Calculated properties

Within DFT (LDA), Ba2SrCdS4 [Cmmm, #65] is found to have a formation energy of -1.89 eV per atom.
Ba3SrCo2Pd2N2 [Fmmm, #69] was studied in DFT-PBEsol, where its density of states within about 0.4 eV of the Fermi level equals 0.486 states/eV per atom, its shear modulus (Hill average) equals 31.65 GPa, its Young's modulus (Hill average) equals 82.69 GPa, its highest zone-centre vibration of the computed cell equals 865.1 cm⁻¹, its Poisson's ratio (Hill average) equals 0.306 and its longitudinal speed of sound in a polycrystal equals 4.127 km/s.
NaGaSe2O8 [C2/m] was studied in DFT-PBEsol (remark: without LO-TO splitting), where its highest zone-center phonon equals 963 cm⁻¹.
ordered W0.375Mo0.625 [P-4m2, #115] was studied in PET-OMAD-S (machine-learned potential), where its elastic constant C44 equals 92.58 GPa, its Poisson's ratio (Hill average) equals 0.333, its longitudinal speed of sound in a polycrystal equals 5.446 km/s, its transverse speed of sound in a polycrystal equals 2.723 km/s and its elastic Debye temperature equals 364.9 K.
Within r2SCAN+rVV10, ScCo2BSi [Fmm2, #42] is found to have a density of states within about 0.4 eV of the Fermi level of 0.405 states/eV per atom.
Within r2SCAN+D3(BJ), NaLi2BrI2 [I4/mmm, #139] (at p = 4 GPa) is found to have a static dielectric constant of 8.4.
Within PET-OMat-S+D3(BJ) (machine-learned potential), MgYNS [P4/mmm, #123] is found to have a formation energy of -1.55 eV per atom.
MgY2ScC [P4/mmm, #123] was studied in DFT-PBEsol, where its elastic constant C33 equals 156.0 GPa, its elastic constant C44 equals 52.49 GPa, its Poisson's ratio (Hill average) equals 0.222, its longitudinal speed of sound in a polycrystal equals 6.107 km/s, its transverse speed of sound in a polycrystal equals 3.651 km/s and its elastic Debye temperature equals 427.6 K.
BaPdPO6 [P312] was studied in DFT-PBEsol (remark: without LO-TO splitting), where its highest zone-center phonon equals 726 cm⁻¹.
Sc2Y3AlN6 [Cmmm] was studied in DFT-HSE06, where its formation energy equals -1.65 eV per atom.
boron monoselenide (BSe) [R-3m, #166] (ε_biax = +1% in the (0001) plane) was studied in r2SCAN+D3(BJ), where its energy relative to the unstrained cell equals 2.802 meV/atom and its mean in-plane stress, positive in tension equals 2.775 GPa.
disilicon dinitride oxide (Si2N2O) [Cmc21, #36] (-0.5% strain applied along the [001] axis) was studied in DFT-PBEsol, where its volume equals 12.0 Å³ per atom. As measured, unstrained Si2N2O (Cmc21) has a volume of 11.76 Å³/atom (diffraction).
MgRuO4 [P2/c] was studied in r2SCAN+SOC, where its density of states within about 0.4 eV of the Fermi level equals 0.600 states/eV per atom.
Within DFT-r2SCAN, HGaO2 [R3m, #160] is found to have a volume of 8.8 Å³ per atom. Experiment gives HGaO2 (Pnma) a volume of 8.21 Å³/atom (303 K, diffraction).
Within DFT-PBEsol, CsNaS [R-3m, #166] is found to have a bulk modulus of 14 GPa.
mercury telluride (HgTe) [P42/mnm, #136] (ε_biax = +0.5% in the (001) plane) was studied in r2SCAN+rVV10, where its calculated band gap equals 0.00 eV. Measurements on unstrained HgTe (F-43m) find a band gap of 0.0 eV (300 K).
Within DFT-PBEsol, SrN6 [Fddd, #70] (at p = 7.5 GPa) is found to have a volume of 12.7 Å³ per atom.
Cs2SrMnBr6 [Fm-3m, #225] was studied in r2SCAN+rVV10, where its calculated band gap equals 3.38 eV.
Ba3GeO5 [P-43m, #215] was studied in r2SCAN+D3(BJ) (remark: doubtful: it includes the strain energy of another functional's geometry), where its formation energy equals -2.71 eV per atom.
Within r2SCAN-L, Sr3SSe2 [Immm, #71] is found to have a hole mass (harmonic mean over directions) of 0.522 m_e.
Within DFT-r2SCAN, Ba2Lu2Ag2SeS5 [Cm, #8] is found to have an electron effective mass of 0.45 electron masses.
Within DFT-r2SCAN, NaAgPtBr6 [P312, #149] (remark: doubtful) is found to have a hole mass (harmonic mean over directions) of 1.601 m_e.
ordered GaTe0.5S0.5 [R3m, #160] (at p = 4 GPa) was studied in PBEsol on HSE06 bands with spin–orbit coupling, where its electron mobility at 300 K (mean over directions) equals 932.4 cm²/(V s), its electron mobility at 300 K (in the basal plane) equals 749.0 cm²/(V s), its electron mobility at 300 K (along c) equals 1299 cm²/(V s), its hole mobility at 300 K (mean over directions) equals 164.6 cm²/(V s), its hole mobility at 300 K (in the basal plane) equals 194.8 cm²/(V s) and its hole mobility at 300 K (along c) equals 104.0 cm²/(V s).
Y3LuO8 [Cm, #8] was studied in DFT-PBEsol, where its shear modulus (Hill average) equals 62.39 GPa, its Young's modulus (Hill average) equals 165.6 GPa, its highest zone-centre vibration of the computed cell equals 896.6 cm⁻¹, its energy of mixing from YO2 and LuO2 in the C2/m structure equals 2.210 meV/atom, its Poisson's ratio (Hill average) equals 0.327 and its longitudinal speed of sound in a polycrystal equals 6.193 km/s.
Within PBEsol+U, Al2VAsO8 [F-43m] is found to have an electron effective mass of 0.41 electron masses.
Hf3Mo2WN6 [R32, #155] was studied in DFT-PBEsol (remark: doubtful: the cell and its end members may not have kept one structure), where its energy of mixing from HfWN2 and HfMoN2 in the P-6m2 structure equals -5.974 meV/atom.
Mn4ZnAl [Cmmm, #65] was studied in DFT-r2SCAN, where its density equals 7.615 g/cm³, its mean distance to the nearest neighbour equals 2.384 Å, its lattice constant a equals 3.923 Å, its lattice constant b equals 8.837 Å, its lattice constant c equals 3.926 Å and its mean distance from the Zn site to its 14 nearest neighbours equals 2.642 Å.
Within DFT-PBEsol, TiPdPb [F-43m] (remark: doubtful) is found to have a static dielectric constant of 31.9.
Within DFT-PBEsol, LiPbNO [R3m] (on the lattice of LiGeNO) is found to have a calculated band gap of 0.00 eV.
Within PET-MAD-S 1.6 (machine-learned potential), NaAuTe [F-43m, #216] (remark: without LO-TO splitting) is found to have a highest zone-center phonon of 186 cm⁻¹.
Within DFT-PBEsol, Ti3MoCuNi [I4/mmm] (+1% biaxial strain in the (110) plane) is found to have a density of states within about 0.4 eV of the Fermi level of 1.101 states/eV per atom, an energy relative to the unstrained cell of 1.589 meV/atom and a mean in-plane stress, positive in tension of 1.781 GPa.
InGa2AlAs4 [I-42m, #121] was studied in DFT-r2SCAN, where its volume equals 24.1 Å³ per atom.